First-principles data

In the lab, HInO2 (Pmn21) shows an optical gap of 3.7 eV (at an unstated temperature, by diffuse reflectance, on a powder). When HInO2 (Pmn21) is calculated with GW (G0W0 from PBE), the computed smallest direct gap is 3.018 eV. We ran HSE06 hybrid DFT on AgLaOSe (P3m1, #156) and found that its computed smallest direct gap is 0.935 eV. We ran DFT (PBE) on WMo3S6Se2 (Cm) (+3% biaxial strain in the (100) plane) and found that its computed smallest direct gap is 1.020 eV. When a sheet of W2Mo2S5Se3 is calculated with rSCAN, the computed smallest direct gap is 1.711 eV. Measurements on HfO2 (phase not stated) find a smallest direct gap of 5.9 eV. We ran PBE0@PBE on anatase hafnium dioxide and found that its computed smallest direct gap is 7.239 eV. Experimentally, NaNbO3 (Pbcm) has a smallest direct gap of 4.45 eV (295 K, spectroscopic ellipsometry). We ran PBE+D3(BJ)-ATM+SOC on sodium niobium oxide (NaNbO3) (R3m, #160) and found that its computed smallest direct gap is 3.356 eV. We ran HSE06@PBE on CdHgBr2I2 (P-4m2) (+3% biaxial strain in the (001) plane, other dimensions held) and found that its computed smallest direct gap is 2.115 eV. We ran HSEsol on Cu2LiNaO2 (Immm, #71) and found that its computed smallest direct gap is 2.927 eV. When SnZrSSe3 (P3m1, #156) (+2.4% biaxial strain in the (0001) plane, other dimensions held) is calculated with r2SCAN+D3(BJ), the computed smallest direct gap is 1.398 eV. When SnSSe (P2/m, #10) (+3% uniaxial strain along [001], other dimensions held) is calculated with PBE+D3, the computed smallest direct gap is 0.900 eV. When ordered Ta1.5Nb0.5O5 (Pm, #6) (+1.5% biaxial strain in the (100) plane) is calculated with DFT (PBEsol), the computed smallest direct gap is 2.148 eV. We ran HSE06@PBE on TaBiCa2O6 (I4/m, #87) and found that its computed smallest direct gap is 3.615 eV. When ordered W0.75Mo0.25O3 (P4/mmm, #123) (+1% biaxial strain in the (001) plane, other dimensions held) is calculated with DFT (PBE) (remark: doubtful: the gap is so narrow that the bands may be crossed or inverted), the computed smallest direct gap is 0.123 eV. We ran GW (G0W0 from LDA) on indium orthoniobate (InNbO4) (Cmmm, #65) and found that its computed smallest direct gap is 3.478 eV. We ran HSE06 hybrid DFT on CdSiN2 (R3m, #160) (on the lattice of ZnSiN2) and found that its computed smallest direct gap is 1.266 eV. Experimentally, unstrained YTaO4 (C2/c) has an optical gap of 5.0 eV (single crystal, absorption edge from Tauc plots of polarized transmittance). When M'-type yttrium orthotantalate (+0.5% uniaxial strain along [010]) is calculated with DFT (PBE), the computed smallest direct gap is 4.388 eV.